Simulation summary

[PBEsol] double perovskite MoMnBa2O6: total magnetic moment per atom = 0.4 μB/atom
[r2SCAN] Li3Fe3NbO8 in R-3m: total magnetic moment per atom = 0.9 μB/atom
[PBE] MnMgOSe in Pm, No. 6, biaxial ε_∥ = +2%, (010) plane: total magnetic moment per atom = 0.0 μB/atom
[PBE0] ScAu2FeO4 in C2/m, -1% biaxial strain in the (001) plane: total magnetic moment per atom = 0.0 μB/atom
[PBEsol] RhMnSi in Pnma, No. 62: total magnetic moment per atom = 1.1 μB/atom
[rev-vdW-DF2] ReWS4 in P-6m2, No. 187, P = 4 GPa: total magnetic moment per atom = 0.0 μB/atom
[PBEsol] fct PtFe, biaxial ε_∥ = +1%, (001) plane: total magnetic moment per atom = 1.6 μB/atom; vs measured: unstrained PtFe (P4/mmm): net moment 1.7 μB/atom
[PBE] Ni4Nb5Si4 in I4/m, No. 87: total magnetic moment per atom = 0.0 μB/atom